Calculated properties

Mg₂Hf(CN₂)N₂ (No. 164), temperature: 300; Boltzmann equation in r²SCAN; average κ_L (r2SCAN, 300 K) 13.1 W/(m K); average frequency-normalised phonon linewidth at 300 K (Boltzmann transport, r2SCAN) 1.64 %; proportion of κ_L due to wave-like phonon tunnelling at 300 K (Boltzmann equation, r2SCAN) 1.96 %
ScAlO3 (P21/c); r2SCAN; density 3.43 g/cm3; energy above the lowest-energy combination of other phases 36 meV per atom; energy of cohesion 6.78 eV/atom; vs experiment: ScAlO3 (perovskite, Pnma): density 4.28 g/cm³
Hf₃Be₄C₅ (No. 166); r2SCAN; electrical resistivity at 300 K 55.7 uOhm cm
K₈Bi₃Ta₅O₂₄ (No. 166); HSE06; volume per atom 15.3 Å³/atom
GaBi₃ (No. 166); r²SCAN+rVV10; bulk modulus 55 GPa
Sr₆La₂Al₄O₁₅ (No. 5); HSE06; volume per atom 15.3 Å³/atom
(011̄2) CuMoO₂ surface (No. 166); r²SCAN+U; valence band maximum below the vacuum level 4.50 eV
Ba4Y3AgAl4O15 (P3m1), pair: Ba Y; a learned potential, in random cells that it relaxed and DFT didn't; MLIP ordering energy (MLIP-relaxed cells, no DFT relaxation) 107 meV per atom
In2AsTe (R-3m); r2SCAN; magnetic moment 0.00 μB/atom
Cs2WO3(TeO3) (Pnma); HSE06; magnetic moment 0.00 μB/atom
CuO (No. 131), temperature: 300; Boltzmann equation in r²SCAN+U (remark: without scattering by spins); mean phonon thermal conductivity κ_ph at 300 K calculated using r2SCAN with a Hubbard U correction 55.9 W/(m K); minimum over directions of the lattice thermal conductivity κ_l at 300 K from Boltzmann transport using r2SCAN with a Hubbard U correction 32.40 W/(m K); κ_L,max/κ_L,min at 300 K from the r²SCAN+U phonon BTE 2.09; vs experiment: CuO (C2/c): thermal conductivity 17.65 W/(m K) (300 K)
CuGa₄As₃Se₂ (No. 119); HSE06; theoretical minimum direct band gap 0.96 eV; density 5.32 g/cm3; energy above the lowest-energy combination of other phases 9 meV per atom
Sr3Al2O6 (R3c); HSE06; formation energy -3.02 eV/atom; vs experiment: Sr3Al2O6 (Pa-3): formation enthalpy -844.79 kcal/mol, or -3.3303 eV/atom (298 K)
Ir₂Al₃ (No. 139); r2SCAN; net transport spin polarization along the majority-spin direction 0.00 %; smallest principal plasma frequency 1.29 eV; largest principal plasma frequency 3.84 eV; ρ × λ 21.7 10⁻¹⁶ Ω m²; ρλ figure of merit along the optimum axis 15.4 10⁻¹⁶ Ω m²; resistivity scaling figure of merit ρ_0 × λ (worst axis) 118.6 10⁻¹⁶ Ω m²
BaFe₂N₂ (No. 72); r2SCAN; density 5.15 g/cm3; energy above the lowest-energy combination of other phases 27 meV per atom; energy of cohesion 4.63 eV/atom
HfRu₂Ir₂Ga₂Al (No. 160); r²SCAN+rVV10; volume per atom 14.3 Å³/atom
BaB4O7 (Pnma); MPB, on r²SCAN with the gap of HSE06; minimum wavelength for anomalous GVD in a waveguide 470 nm
CuBS₂ (No. 9); r2SCAN; magnetic moment 0.00 μB/atom
UNbO₅ (No. 12); r2SCAN; magnetic moment 0.00 μB/atom
α-Al₂O₃ (No. 167), temperature: 300, grain: 20; Boltzmann equation in PET-MAD, on a structure that the potential relaxed and DFT didn't; average lattice thermal conductivity at 300 K for a grain size of 20 nm (BTE, machine-learning potential) 12.04 W/(m K)
Mg₂Al₂C₂S (No. 166); HSE06+D3; formation energy -0.60 eV/atom
WNiB₂ (No. 51); r2SCAN; magnetic moment 0.00 μB/atom
Cu4Zn5CoS10 (R3m); r2SCAN; density 4.32 g/cm3; energy above the lowest-energy combination of other phases 39 meV per atom; energy of cohesion 3.49 eV/atom; DOS at the Fermi level 0.41 per eV per atom
VBO₄ (No. 141); r2SCAN; density 4.39 g/cm3; energy above the lowest-energy combination of other phases 163 meV per atom; energy of cohesion 6.01 eV/atom
LiCu₂Mn₅Te₈ (No. 115); r2SCAN; volume per atom 29.4 Å³/atom
orthorhombic SiSe₂ (No. 72); r²SCAN+rVV10; formation energy -0.49 eV/atom; vs experiment: formation enthalpy -180 kJ/mol (298 K, thermochemical tables)
VSi2N4 (P63/mmc); r²SCAN+rVV10 (remark: the magnetic order is undecided); maximum local moment m_max 0.79 μB; saturation magnetisation μ_0M_s 0.17 T; magnetic energy difference ΔE = E_other − E_FM (lowest-energy other order) 0.0 meV per magnetic atom
(112) Nb₂FeOsSb₂ surface (No. 115), spin-paired calculation; r2SCAN; work function Φ 4.16 eV
CsNiO₂ (No. 64), temperature: 300; Boltzmann equation in r²SCAN+U; average phonon linewidth-to-frequency ratio at 300 K from the Boltzmann transport equation with r2SCAN+U 53.8 %
Ti3Sn11O7 (C2/m); r2SCAN; formation energy -1.39 eV/atom
La₅NdAl₆O₁₈ (No. 150); r2SCAN; formation energy -3.61 eV/atom
ScNbN₂ (No. 141); r2SCAN; magnetic moment 0.00 μB/atom